Simulation summary

At the DFT (LDA) level, AlZn2Y [Amm2] (remark: doubtful: it includes the strain energy of another functional's geometry) shows a formation enthalpy of -0.4 eV atom⁻¹.
At the rVV10 level, PbSTe [P63mc] shows a lowest Γ-point phonon frequency excluding acoustic modes (imaginary reported as negative) of -50.16 cm^-1.
At the DFT (LDA) level, MoTiS2Te2 [P3m1] shows a N(E) within ~0.2 eV of EF of 0.408 states/eV per atom.
At the AM05 level, Ga3Cu2 [P-3m1] (+1.5% [0001] uniaxial strain) shows a N(E) within ~0.2 eV of EF of 0.365 states/eV per atom, an E_strain of 1.436 meV/atom and a σ_uniaxial (tensile > 0) of 1.818 GPa.
At the DFT (r2SCAN) level, BaLiOH [P4/nmm] shows a conduction-band effective mass of 0.49 mₑ.
According to M06-SX, SnBe2SiP4 [I-4] (+2% isotropic strain within the (001) plane) has a calculated band gap of 1.9 eV.
According to hybrid DFT (HSE06), Bi2Mn2Ca [P-3m1] (remark: not the ground state) has a net spin moment of 2.0 μB per atom.
According to SevenNet-0 (machine-learned potential), Zn2Au3CdMg2 [Immm] has a lowest Γ-point phonon frequency excluding acoustic modes (imaginary reported as negative) of 23.62 cm^-1.
According to r2SCAN+SOC, InHg2AgS4 [I-42m] has a mean atomic volume of 25 A^3/atom.
At the DFT-PBEsol level, Ga2In2LuN5 [Imm2] shows a bulk elastic modulus of 150 GPa.
According to revTPSS, InAlPBi [Pmc2_1] has a N(E) within ~0.2 eV of EF of 0.029 states/eV per atom.
At the PET-OMat-S (machine-learned potential) level, MgCdGe2As4 [I-4] (at 1 GPa) shows a mean atomic volume of 25 A^3/atom.
According to DFT-PBEsol, wolframite-type MoMgO4 has a mean atomic volume of 11 A^3/atom. Experimentally, MoMgO4 (C2/m) has a volume of 13.23 Å³/atom (293 K, diffraction).
At the PET-OMat-S (machine-learned potential) level, Pt2B [Pnnm] shows a mean atomic volume of 13 A^3/atom.
At the PET-MAD-S 1.6 (machine-learned potential) level, GeSSe [Cc] shows a bulk elastic modulus of 23 GPa.
At the PBEsol+D3(BJ) level, AlZnAsS [R3m] (-2.4% isotropic strain within the (0001) plane) shows a calculated lowest direct band-gap energy E_dir of 1.190 eV.
At the DFT (r2SCAN) level, Ga2YGe2 [P-3m1] shows a room-temperature resistivity of 24 μΩ-cm.
At the hybrid DFT (HSE06) level, NiRuNbW [Pmmm] shows a formation enthalpy of 0.0 eV atom⁻¹.
At the DFT (r2SCAN) level, YLa3B4S12 [Pm] shows a mean atomic volume of 24 A^3/atom.
According to AM05, Bi2RbKS4 [C2] has a conduction-band effective mass of 0.48 mₑ.
At the DFT (r2SCAN) level, Zn5S4Te [P3m1] (-1% [1-100] uniaxial strain) (remark: without LO-TO splitting) shows a maximum zone-center phonon frequency (no LO-TO splitting) of 341 cm^-1.
According to hybrid DFT (HSE06), PtPb2 [Fm-3m] has a lowest Γ-point phonon frequency excluding acoustic modes (imaginary reported as negative) of 94.31 cm^-1.
According to DFT (r2SCAN), CsSiS3 [P-1] (+0.75% [100] uniaxial strain) has an E_strain of 0.394 meV/atom and a σ_uniaxial (tensile > 0) of 0.596 GPa.
According to hybrid DFT (HSE06), RbCdCl3 [P63/mmc] (-0.75% biaxial strain in the (10-10) plane) has a mean atomic volume of 30 A^3/atom. In the lab, unstrained RbCdCl3 (Pnma) shows a volume of 26.90 Å³/atom (diffraction).